Task: estimate the GGA-PBE result for layered LiCoO₂ (space group R-3m, rhombohedral).
Answer: a 2.848 Å and cell length c 14.02 Å
Experiment gives it a = 2.815, c = 14.05 Å (hexagonal, ordered rocksalt, 298 K).

Task: estimate the GGA-PBEsol result for GaAlSb₂ (space group P3m1, trigonal).
Answer: a 4.327 Å and cell length c 21.42 Å

Q: What does GGA-PBE give for B2 YZn (space group Pm-3m)?
A: The a is 3.575 Å, the crystallographic density Dx is 5.605 g cm⁻³, the mean NN distance is 3.096 Å and the average bond length from Y to its 8 closest atoms is 3.096 Å.
When it is measured, a = 3.577 Å.

Task: estimate the GGA-PBEsol result for substitutional Al in 2H-Ge (3.12% Al-doped, under +2.4% (0001) epitaxial strain).
Answer: a 4.102 Å, cell length c 6.580 Å, mean dopant-site bond length (CN = 4) 2.500 Å and volumetric strain based on volume per atom 0.316 %

Q: What does GGA-PBE give for La substituting for Sr in Sr₂ZnBi₂ (space group Ibam, orthorhombic) (12.5% La substitution)?
A: The a is 7.027 Å, the lattice parameter b is 13.91 Å, the cell length c is 6.962 Å, the mean dopant-site bond length (CN = 8) is 3.381 Å and the volumetric strain based on volume per atom is -1.145 %.

Q: What does GGA-PBE give for O substituting for N in MoN (space group P63/mmc) (25% O)?
A: The a is 2.844 Å, the cell length c is 11.74 Å, the mean dopant-site bond length (CN = 6) is 2.305 Å and the volumetric strain based on volume per atom is 1.733 %.

Q: What does GGA-PBEsol give for TaFeSb (space group I-4m2) (under -0.5% of biaxial strain in the (001) plane (on the ordered crystal's own axes))?
A: The a is 4.142 Å and the cell length c is 5.907 Å.

Q: What does GGA-PBE give for a 2D slab of BC₈ (closely spaced dopants)?
A: The a is 7.548 Å, the height difference Δz between the highest and lowest atoms is 0.000 Å and the minimum distance between the two boron atoms is 1.586 Å.

Task: estimate the PBE+D3(BJ) result for I substituting for S in In₂SeS (space group R3m, rhombohedral) (1-in-7 replacement).
Answer: a 4.023 Å, cell length c 24.66 Å, mean dopant-site bond length (CN = 3) 2.994 Å and volumetric strain based on volume per atom 3.777 %

Task: estimate the r²SCAN result for Ga3As2Sb (space group Cm).
Answer: a 13.63 Å, lattice parameter b 4.124 Å and cell length c 11.63 Å

Q: What does r²SCAN give for TiTa₇Al₂C₆ (space group P3m1, trigonal)?
A: The a is 3.121 Å and the cell length c is 24.13 Å.

Task: estimate the GGA-PBE result for Fe substituting for Co (site 2 of 2) in dhcp Co (space group P63/mmc) (2.78% Fe).
Answer: a 2.492 Å, cell length c 8.092 Å, mean dopant-site bond length (CN = 12) 2.503 Å and volumetric strain based on volume per atom 0.352 %

Q: What does DFT-LDA give for Te substituting for Sb in InGa₂As₂Sb (space group P3m1, trigonal) (1-in-4 replacement)?
A: The a is 4.202 Å, the cell length c is 10.26 Å, the mean dopant-site bond length (CN = 4) is 2.706 Å and the volumetric strain based on volume per atom is 1.302 %.

Task: estimate the GGA-PBE result for ZrTiSi2 (space group Pmn21).
Answer: a 3.728 Å, lattice parameter b 6.770 Å, cell length c 5.184 Å, crystallographic density Dx 4.957 g cm⁻³, mean NN distance 2.545 Å and smallest interatomic separation 2.443 Å

Task: estimate the GGA-PBEsol result for W substituting for Ta (site 2 of 2) in CaZrTa₂O₈ (space group C2, monoclinic) (1-in-4 replacement).
Answer: a 6.824 Å, lattice parameter b 10.72 Å, cell length c 4.997 Å, mean dopant-site bond length (CN = 4) 1.893 Å and volumetric strain based on volume per atom -0.015 %

Q: What does GGA-PBE give for H substituting for N in TaNbCN (space group P3m1, trigonal) (11.1% H substitution)?
A: The a is 3.004 Å, the cell length c is 5.769 Å, the mean dopant-site bond length (CN = 6) is 2.314 Å and the volumetric strain based on volume per atom is 0.233 %.